Calculated properties

formula & space group & case & functional & remark & volume [Å³ per atom] & observed \\
\hline
ZnMoO4 & P2/c & - & DFT (r2SCAN) & - & 10.9 & ZnMoO4 (P-1): volume = 14.27 Å³/atom (diffraction) \\
cubic Mg2Si & - & at 3 GPa & revTPSS & - & 20.2 & Mg2Si (Fm-3m) at ambient pressure: volume = 21.22 Å³/atom (diffraction) \\
B2 CoGa & Pm-3m & - & LAK & - & 12.0 & volume = 11.92 Å³/atom (diffraction) \\
Ba2MgS2Br2 & I4/mmm & - & DFT (r2SCAN) & - & 29.4 & - \\
rock-salt BaO & - & - & DFT-PBEsol & - & 20.7 & - \\
ordered YSe0.5S0.5 & R3m & - & PET-OMat-S (machine-learned potential) & - & 22.8 & - \\
Zr6FeIn2 & P-62m & - & hybrid DFT (HSE06) & - & 21.5 & - \\
ordered Mg0.4Zn0.6Se0.6Te0.4 & R3m & - & hybrid DFT (HSE06) & - & 26.9 & - \\
KInCl4 & I-4 & - & DFT (r2SCAN) & doubtful & 32.5 & - \\
Mg2NiCu3 & R-3m & - & DFT (LDA) & - & 13.1 & - \\
CoB & Pnma & +1.5% biaxial strain in the (010) plane & hybrid DFT (HSE06) & - & 7.5 & unstrained CoB (Pnma): volume = 7.86 Å³/atom (diffraction) \\
WMo2Cr & F-43m & biaxial ε_∥ = -0.75%, (001) plane & DFT (r2SCAN) & - & 14.5 & - \\
LaRhAsF & P4/nmm & - & PET-MAD-S 1.6 (machine-learned potential) & - & 17.7 & - \\
rhombohedral Al4C3 & - & biaxial ε_∥ = -1.5%, (11-20) plane & PET-OMAD-S (machine-learned potential) & - & 11.2 & unstrained Al4C3 (R-3m): volume = 11.42 Å³/atom (diffraction) \\
CuBrCl & P2/m & - & rVV10 & - & 23.7 & - \\
BaPdCuGa & R3m & -1.5% biaxial strain in the (0001) plane & rev-vdW-DF2 & - & 23.2 & - \\
Cd4SeTe3 & Pm & - & hybrid DFT (HSE06) & - & 33.7 & - \\
In5NP4 & R3m & - & rev-vdW-DF2 & - & 24.3 & - \\
La4PdPtSi6 & C2 & - & DFT (r2SCAN) & - & 21.9 & - \\
ZnCu4S4Te & I-4 & - & mBEEF & - & 19.3 & - \\
cubic AuCaBi & - & - & PBEsol+SOC & - & 26.8 & volume = 26.80 Å³/atom (diffraction) \\
Cd3Zn2Te5 & Imm2 & - & r2SCAN+D3(BJ)-ATM & - & 31.9 & - \\
ZrNb3Ti4Ge4 & Amm2 & - & DFT-PBEsol & - & 16.4 & - \\
GeZr4S3Se7 & P3m1 & - & rVV10 & - & 24.7 & - \\